Crystal  Symmetry  System  Method  Remark  Result  experiment
HgNa2SiTe4  I-4  -  r²SCAN+rVV10  -  mean atomic volume 34.3 Å^3/atom  -
Rh3SrSb2  C2/m  -  PBEsol  -  ΔHf -0.60 eV atom⁻¹  -
Os2ThGe2  I4/mmm  (104) surface plane  PBEsol  -  E_surf 1.65 J/m2  -
InHf2N  P63/mmc  sulfur in an interstitial position  r2SCAN  with one N atom pushed out of its site  effective volume of one added sulfur atom 24.3 Å³  -
Mn2OsC6N6  P-31m  -  r2SCAN  -  calculated E_gap 2.93 eV  -
GaW31  Fm-3m  -  r2SCAN  -  shear modulus of elasticity 154 GPa; Young's modulus E 397 GPa  -
RhTi11B24  R-3m  isolated Rh solute atom  r2SCAN  -  dopant heat of solution ΔH_sol 1.23 eV; dopant solution energy at the solubility limit 2.10 eV; impurity relaxation volume Ω_rel 1.1 Å³; vacancy–solute binding energy Eb 0.78 eV  -
Ti6C2N  C2/m  -  r2SCAN  -  ΔHf -0.95 eV atom⁻¹  -
Sb4Te3  R-3m  -  r²SCAN+D4  -  mean atomic volume 32.4 Å^3/atom  -
Li6ErB3O9  P21/c  -  HSE06  4f levels left out  calculated E_gap 6.61 eV  -
cubic antiperovskite Ba3SbN  Pm-3m  -  r2SCAN  -  ΔHf -1.03 eV atom⁻¹  -
CdAlSbTe  R3m  -  r²SCAN+rVV10  -  ΔHf -0.36 eV atom⁻¹  -
Ga2MgTe4  I-4  (110) surface plane  r²SCAN+rVV10  may be polar  E_surf 0.57 J/m2  -
ZrAg2Cs2Te4  C222  element: H  the filling of voids (r²SCAN+rVV10)  -  inserted H per f.u. 4  -
Ta5Ge3B  P63/mcm  (21-30) surface plane  r²SCAN+rVV10  -  work function Φ 4.59 eV  -
NaYI4  P2/c  (100) surface  r2SCAN  -  E_surf 0.02 J/m2  -
NiYbSb half-Heusler  -  -  HSE06  -  calculated E_gap 0.00 eV  -
Ag32TiSc31  Im-3m  -  r2SCAN  -  mean atomic volume 19.9 Å^3/atom  -
Ba3NiO4  R-3  -  r²SCANh  the magnetic order is undecided  site magnetic moment (max.) 1.46 μB; net magnetization 0.00 T; energy of the lowest non-ferromagnetic order relative to the ferromagnetic state -1 meV per magnetic atom  -
Sr2FeTaO6  P21/c  -  r²SCAN+U  -  mean atomic volume 12.5 Å^3/atom  volume = 12.57 Å³/atom (diffraction)
SnS2  Fd-3m  oxygen in an interstitial position  r²SCAN, against HSE06's band edges  -  defect donor level below the conduction band edge 1.32 eV; depth of the deepest CTL from the closest band edge 0.76 eV  -
ordered CuIn0.5Al0.5Te2  I-4  titanium substituting for copper  the study of a defect (r²SCAN+rVV10, against HSE06's band edges)  -  defect formation energy E_f (EF at midgap, most favorable chemical potentials) 1.80 eV  -
Zr3CuO  Cmcm  -  r²SCAN+rVV10  -  incompressibility 154 GPa  -
Cs3Ca2Cl7  I4/mmm  -  r²SCAN+rVV10  -  density 3.04 g/cm³; formation energy with respect to competing phases 2 meV atom⁻¹; E_coh per atom 3.96 eV atom⁻¹  -